- CaRu6P4 (P-6m2), O_P (9-fold site), site fraction 1/12: HSE06 average DOS within approximately ±0.4 eV of the Fermi level 0.397 states/eV per atom
- Ag2Te3 (Immm), (001) surface, 9.9 Å film: HSE06 (remark: doubtful: it includes the strain energy of another functional's geometry) surface energy σ 0.14 J/m²
- Ge2STe (Pmc21), sheet, 4 layers: HISS (remark: doubtful) VBM depth below vacuum 4.15 eV
- Ti2WRh (P4/mmm), (110) surface, 8.7 Å film: PBEsol WF 4.52 eV
- ordered Sn0.2Si0.3Ge0.5 (Cm), Ga_Si (site 1 of 3), site fraction 1/9: r2SCAN cell length a 13.56 Å, unit-cell parameter b 4.063 Å, c-axis lattice parameter 9.999 Å, ⟨d⟩ from the doped site to its 4 NNs 2.445 Å, relative change in volume per atom 0.437 %
- rhodium monoarsenide (Pnma): r2SCAN volume 15.6 Å^3/atom; vs experimental value: volume = 15.09 Å³/atom (diffraction)
- Sc4Bi2O (I4/mmm): PBEsol (remark: without LO-TO splitting) highest optical phonon frequency at Γ 474 cm⁻¹
- Ta2NiGe (P21/m), (010) facet, 7.2 Å thick film: PBEsol WF 4.39 eV
- Co2Cu2In2BiSb (Pm): PET-OMat-S (machine-learned potential) aggregate shear-wave velocity VS 1.837 km s⁻¹, Debye temperature ΘD from the average sound velocity 235.5 K
- TaMoN2 (P-3m1): HSE06 (remark: doubtful: it includes the strain energy of another functional's geometry) enthalpy of formation -0.72 eV per atom
- RbY2TlS4 (P-6m2): HISS computed minimum direct band gap 3.955 eV, harmonic mean of the directional hole effective masses 1.001 m0
- Sr4HfO6 (R-3c), V_Hf^0, cell size N_atoms = 44: PBEsol cell spin magnetic moment 4 Bohr magnetons, max. atomic spin moment ms 0.382 Bohr magnetons
- WMo2Ge6 (Fmmm), (001) facet, 14.0 Å thick film: MS1 WF 4.21 eV
- ordered KCaAs0.25P0.75 (I4mm): PBEsol enthalpy of formation -0.81 eV per atom
- MoB-type tungsten monoboride, (100) facet, 7.8 Å thick film: PBEsol average DOS within approximately ±0.2 eV of the Fermi level 0.598 states/eV per atom
- Ti4CP2N (P-3m1), S_P, site fraction 1/8: r2SCAN substitutional energy -1.13 eV